Simulation summary

Crystal	Symmetry	Case	Method	Remark	Volume per atom [Å3/atom]	lab value
HfZrTi2O8	P422	-	PBEsol	-	10.3	-
LaZn2Si2N	P4/mmm	-	MACE-MPA-0 (machine-learned potential)	-	16.4	-
Y2Fe2In	Cmmm	-0.8% biaxial strain in the (010) plane	PBEsol	-	19.9	-
Ba2PtCu	R3m	-1.5% biaxial strain in the (0001) plane	r2SCAN	-	36.1	-
Ni6Al5Si	Cmmm	-	r2SCAN	-	11.6	-
CoIn2	Fddd	-0.75% uniaxial strain along [001]	MACE-MPA-0 (machine-learned potential)	-	18.4	unstrained CoIn2 (Fddd): volume 18.46 Å³/atom (diffraction)
PbSnTeSe	Pmm2	-0.5% uniaxial strain along [100]	HSE06	-	31.5	-
barium magnesium fluoride	Cmcm	+1% uniaxial strain along [010]	PBEsol	-	14.3	unstrained BaMgF4 (Cmc21): volume 14.50 Å³/atom (200 K, diffraction)
LaHfNO2	Imma	at 2.5 GPa	r2SCAN	-	13.6	-
YPdAl5	P4/mmm	-1% uniaxial strain along [100]	HISS+SOC	-	18.0	-
Pb3SnSe3Te	Amm2	-2% biaxial strain in the (001) plane	LDA	-	27.4	-
NBT	R3	+2.4% biaxial strain in the (0001) plane	PBEsol+U	-	12.2	-
FeRu6Sb	P4/mmm	-	PBEsol	-	13.7	-
carbon dioxide	Pnma	started as Pnma	HSE06+D3	doubtful: two programs disagree under rVV10	15.3	CO2 (Pa-3): volume 14.82 Å³/atom (150 K, diffraction)
YAgCuZn	F-43m	-	PBEsol	-	17.6	-
In2GaAlAs4	P3m1	-	PET-OMAD-S (machine-learned potential)	-	25.5	-